Ga (Cmce), no spin by r2SCAN+rVV10 → theoretical band gap E_g 0.00 eV [lab value: Ga (Cmce): band gap 0 eV (a metal, no gap)]
L12 MnPt₃ (111) surface by r2SCAN meta-GGA → surface energy 1.79 J/m2